Calculated properties

| Crystal | Space group | Case | Method | Theoretical smallest direct gap [eV] | experiment |
|---|---|---|---|---|---|
| InGa2PSb2 | I-4m2 | - | r2SCAN | 0.299 | - |
| zinc-blende ZnS | F-43m | +1.6% uniaxial strain along [001], other dimensions held | SCAN | 2.403 | unstrained ZnS (β, F-43m): band gap 3.54 eV (300 K) |
| SiGe3 | P3m1 | - | rSCAN | 0.313 | - |
| BaZnF4 | Cmc21 | +1% uniaxial strain along [100] | HSE06@PBE | 7.119 | - |
| FeSi-type OsSi | - | - | HSEsol | 1.191 | band gap 0.34 eV (cubic) |
| CdAl2O4 | I-4 | under an applied pressure of 4 GPa | PBEsol | 3.178 | - |
| CsLaCl4 | R-3m | under an applied pressure of 3 GPa | PBE | 4.242 | - |
| MgZnGa4O8 | F-43m | +1.2% (110) biaxial strain | PBE | 2.561 | unstrained Zn0.5Mg0.5Ga2O4 (alloy, spinel, Fd-3m): optical gap 4.75 eV (single crystal, 298 K, direct, from α² extrapolation, optical absorption) |
| ilmenite ZnSnO3 | - | - | LDA | 1.281 | band gap 3.7 eV (powder, optical absorption) |
| fluorite-type PbF2 | - | +2.4% biaxial strain in (001), no Poisson relaxation | WC+SOC | 4.278 | unstrained PbF2 (CaF2 type, Fm-3m): band gap 5.0 eV (approximate) |
| SnO | Pmn21 | +2.25% shear strain between [001] and [100] | optB88-vdW | 2.012 | unstrained SnO (P4/nmm): smallest direct gap 2.27 eV |
| GeSSe | - | two-dimensional structure, keeping the SnSSe lattice | HSEsol | 1.456 | - |
| AlB5N6 | Amm2 | under an applied pressure of 4 GPa | GFN1-xTB (tight binding) | 2.063 | - |
| La2GaInO6 | R-3 | - | PBEsol | 3.664 | - |
| In4Se3S | P3m1 | - | rev-vdW-DF2 | 0.241 | - |
| W2Se3Te | - | sheet | HSE06 | 1.904 | - |